Calculated properties

According to r²SCAN, AuAgSr$_{2}$O$_{4}$ (space group C2/m) (at 600 K) has a frequency below which heat is carried (50%) of 54 cm-1 and a frequency below which heat is carried (90%) of 175 cm-1.
According to r²SCAN, Mg2AuInSe4 (space group I-42m) has a powder d of 3.82 pm/V, a largest d with pump and harmonic polarised alike of 5.22 pm/V and a Miller ratio of 0.021 pm/V.
According to r²SCAN and r²SCAN+rVV10, Au$_{2}$BaGeS$_{4}$ (space group I222) (remark: signs depend on the cell's orientation) has an ions' part of the Pockels coefficient (r41) of -4.06 pm/V, an ions' part of the Pockels coefficient (r52) of -0.91 pm/V and an ions' part of the Pockels coefficient (r63) of -0.28 pm/V.
According to r²SCAN+U, VTi$_{2}$Sr$_{3}$O$_{9}$ (space group C2/m) has a net magnetic moment of 0.00 μB/atom.
According to r²SCAN, K2YF5 (space group Pnma) has a rms displacement at 298 K (F, a) of 0.129 Å, a rms displacement at 298 K (F, b) of 0.117 Å and a rms displacement at 298 K (F, c) of 0.122 Å.
According to r²SCAN + spin-orbit coupling, free holes in Ta$_{3}$SBr$_{7}$ (space group Cm) (remark: The undoped crystal's own electrons and holes change the coefficient by 10 μV/K or more up to 10¹⁸ per cm³ at 600 K and up to 10¹⁹ at 900 K, and the second set's often at heavier doping and lower temperature too. Those values, of which some even have their sign reversed, hang on the gap, and on giving electrons and holes the same relaxation time. r2SCAN usually makes a gap too narrow. HSE06 gives these bands a gap of 1.58 eV; The holes are so heavy that they may hop rather than move in bands, which the calculation assumes) has a highest power factor over relaxation time (300 K) of 8.2 ×10¹⁰ W/(m K² s), a highest power factor over relaxation time (600 K) of 6.4 ×10¹⁰ W/(m K² s) and a highest power factor over relaxation time (900 K) of 5.1 ×10¹⁰ W/(m K² s).
According to r²SCAN, Li6PS5I (space group Cc) has an elastic constant (C11) of 49.8 GPa, an elastic constant (C12) of 20.0 GPa, an elastic constant (C13) of 18.9 GPa, an elastic constant (C22) of 50.0 GPa, an elastic constant (C23) of 16.8 GPa and an elastic constant (C33) of 48.1 GPa.
At the r²SCAN level, V$_{2}$EuK$_{3}$O$_{8}$ (space group P2$_{1}$/m) (remark: without LO-TO splitting) shows a highest zone-center phonon frequency of 918 cm-1.
At the r²SCAN level, BaPtB$_{2}$O$_{6}$ (space group R$\bar{3}$) (at 600 K) shows a cubic forces at classical thermal displacements percent of harmonic of 19, a four phonon percent of heat carrying phonons scattering of 15 and a tunnelling percent of conductivity of 9.
According to HSE06 + spin-orbit coupling, holes in HgZnS2 (space group Cm) has a Seebeck coefficient at 600 K (doping 1e+18 per cm³) of 608 μV/K, a Seebeck coefficient at 600 K (doping 1e+19 per cm³) of 412 μV/K, a Seebeck coefficient at 600 K (doping 1e+20 per cm³) of 232 μV/K and a Seebeck coefficient at 600 K (doping 1e+21 per cm³) of 105 μV/K.
According to r²SCAN + spin-orbit coupling, conduction electrons in OsZrSi (space group Pnma) (remark: The undoped crystal's own electrons and holes change the coefficient by 10 μV/K or more up to 10²¹ per cm³ at 300 K, up to 10²¹ at 600 K and up to 10²¹ at 900 K, and the second set's often at heavier doping and lower temperature too. Those values, of which some even have their sign reversed, hang on the overlap, and on giving electrons and holes the same relaxation time. HSE06 gives these bands a gap of 0.02 eV) has a Seebeck coefficient at 600 K (doping 1e+18 per cm³) of -10 μV/K, a Seebeck coefficient at 600 K (doping 1e+19 per cm³) of -11 μV/K, a Seebeck coefficient at 600 K (doping 1e+20 per cm³) of -23 μV/K and a Seebeck coefficient at 600 K (doping 1e+21 per cm³) of -92 μV/K.
At the r²SCAN level, Ca$_{2}$CN$_{2}$F$_{2}$ (space group P$\bar{3}$m1) (at 300 K) shows a lattice thermal conductivity of 7.2 W/(m K), an isotopically pure lattice thermal conductivity of 7.3 W/(m K), a lattice thermal conductivity in 100 nm grains of 6.0 W/(m K), a lattice thermal diffusivity of 3.2 mm²/s, an isochoric heat capacity of 2.23 MJ/(m³ K) and a heat capacity weighted anharmonic linewidth percent of frequency of 1.9.
According to r²SCAN+U, SnCrSbO$_{6}$ (space group P4$_{2}$nm) has a rms displacement at 298 K (O, c) of 0.060 Å and a rms displacement at 298 K (O, perpendicular to c) of 0.075 Å.
According to r²SCAN, WHfCaO$_{6}$ (space group P$\bar{3}$1c) has a rms displacement along one axis at 298 K (Ca) of 0.089 Å, a rms displacement along one axis at 298 K (Hf) of 0.084 Å, a rms displacement along one axis at 298 K (W) of 0.074 Å and a rms displacement along one axis at 298 K (O) of 0.088 Å.
At the r²SCAN + spin-orbit coupling level, conduction electrons in Zn$_{2}$MgO$_{3}$ (space group Imm2) shows a highest power factor over relaxation time (300 K) of 2.1 ×10¹⁰ W/(m K² s), a highest power factor over relaxation time (600 K) of 5.9 ×10¹⁰ W/(m K² s) and a highest power factor over relaxation time (900 K) of 11 ×10¹⁰ W/(m K² s).
According to r²SCAN + spin-orbit coupling, free holes in Ca$_{3}$B$_{2}$S$_{6}$ (space group C2/c) has a Seebeck coefficient at 600 K (doping 1e+18 per cm³) of 702 μV/K, a Seebeck coefficient at 600 K (doping 1e+19 per cm³) of 503 μV/K, a Seebeck coefficient at 600 K (doping 1e+20 per cm³) of 304 μV/K and a Seebeck coefficient at 600 K (doping 1e+21 per cm³) of 109 μV/K.
At the r²SCAN and HSE06 level, Mg6CrN5 (space group P63/mcm) (remark: has imaginary modes) shows an electronic permittivity of 5.30, a refractive index of 2.30, a birefringence of 0.000, a reflectance below the gap of 0.155, an electronic polarisability of 20.8 Å³ per formula unit and a highest polar longitudinal frequency of 885 cm-1.
According to r²SCAN, IrSr$_{2}$O$_{4}$ (space group I4$_{1}$/acd) has a compliances at 0 K (S11 + S12) of 3.84 1/TPa, a compliances at 0 K (S13) of -1.42 1/TPa and a compliances at 0 K (S33) of 5.20 1/TPa.
When In2O3 (cubic bixbyite, Ia-3) is measured, the highest zone-centre phonon is 636.2 cm⁻¹ (single crystal, 10 K, Raman spectroscopy). At the r²SCAN level, In2O3 (space group Pnma) (remark: has imaginary modes; without LO-TO splitting) shows a highest zone-center phonon frequency of 620 cm-1.
When TaSnO3 (Pm-3m) is measured, the volume is 11.68 Å³/atom (diffraction). According to r²SCAN, TaSnO$_{3}$ (space group C2) has a volume of 16.7 Å³/atom.
According to r²SCAN + spin-orbit coupling, MgHg2CdTe4 (space group I-42m) (remark: The undoped crystal's own electrons and holes change the coefficient by 10 μV/K or more up to 10¹⁸ per cm³ at 600 K and up to 10¹⁹ at 900 K, and the second set's often at heavier doping and lower temperature too. Those values, of which some even have their sign reversed, hang on the gap, and on giving electrons and holes the same relaxation time. r2SCAN usually makes a gap too narrow. HSE06 gives these bands a gap of 0.85 eV) has a undoped conductivity over relaxation time (300 K) of 5.8e-05 ×10¹⁸ per Ω m s, a undoped conductivity over relaxation time (600 K) of 0.023 ×10¹⁸ per Ω m s and a undoped conductivity over relaxation time (900 K) of 0.20 ×10¹⁸ per Ω m s.
At the HSE06 + spin-orbit coupling level, conduction electrons in LiH$_{3}$Se$_{2}$O$_{6}$ (space group Pc) shows a highest power factor over relaxation time (300 K) of 6.8 ×10¹⁰ W/(m K² s), a highest power factor over relaxation time (600 K) of 16 ×10¹⁰ W/(m K² s) and a highest power factor over relaxation time (900 K) of 21 ×10¹⁰ W/(m K² s).
At the r²SCAN + spin-orbit coupling level, conduction electrons in CdCu$_{2}$SiSe$_{3}$S (space group Cm) (remark: The undoped crystal's own electrons and holes change the coefficient by 10 μV/K or more up to 10¹⁸ per cm³ at 900 K, and the second set's often at heavier doping and lower temperature too. Those values hang on the gap, and on giving electrons and holes the same relaxation time. r2SCAN usually makes a gap too narrow. HSE06 gives these bands a gap of 1.64 eV) shows a Seebeck coefficient at 300 K (doping 1e+18 per cm³) of -246 μV/K, a Seebeck coefficient at 300 K (doping 1e+19 per cm³) of -91 μV/K and a Seebeck coefficient at 300 K (doping 1e+20 per cm³) of -26 μV/K.
According to HSE, holes in SrGeO3 (space group P-1) (remark: The holes are so heavy that they may hop rather than move in bands, which the calculation assumes) has a highest power factor over relaxation time (300 K) of 6.9 ×10¹⁰ W/(m K² s), a highest power factor over relaxation time (600 K) of 5.8 ×10¹⁰ W/(m K² s) and a highest power factor over relaxation time (900 K) of 5.4 ×10¹⁰ W/(m K² s).
According to HSE06 + spin-orbit coupling, conduction electrons in Be$_{2}$ZnS$_{3}$ (space group Fdd2) has a highest power factor over relaxation time (with a coefficient of at least 100 microvolt per K, 300 K) of 6.9 ×10¹⁰ W/(m K² s).
According to HSE06 + spin-orbit coupling, SnInCuS$_{4}$ (space group Imma) has a undoped Seebeck coefficient with scattering by density of states (900 K) of -734 μV/K.
At the r²SCAN + spin-orbit coupling level, conduction electrons in InZn$_{2}$AgS$_{4}$ (space group I$\bar{4}$2m) shows a Seebeck coefficient at 600 K (doping 1e+18 per cm³) of -363 μV/K, a Seebeck coefficient at 600 K (doping 1e+19 per cm³) of -178 μV/K and a Seebeck coefficient at 600 K (doping 1e+20 per cm³) of -57 μV/K.
According to r²SCAN, AlInMgF$_{6}$ (space group P312) has an isochoric specific heat at 298 K of 0.649 J/(g K).
According to r²SCAN, Co$_{3}$VSc$_{2}$ (space group R$\bar{3}$m) has a phonon energy below which half of the resistivity at 77 K lies of 21 meV.
At the r²SCAN+U level, CaLaFeTiO6 (space group Pc) (at 600 K) shows a cubic forces at classical thermal displacements percent of harmonic of 19, a four phonon percent of heat carrying phonons scattering of 12 and a tunnelling percent of conductivity of 43.
According to r²SCAN, SmKP$_{2}$S$_{6}$ (space group P2$_{1}$) has a volume of 24.4 Å³/atom.
According to r²SCAN+rVV10, Hf$_{2}$TeS$_{6}$ (space group C2/m) has a mean phonon frequency (Hf) of 106 cm-1, a mean phonon frequency (Te) of 112 cm-1 and a mean phonon frequency (S) of 243 cm-1.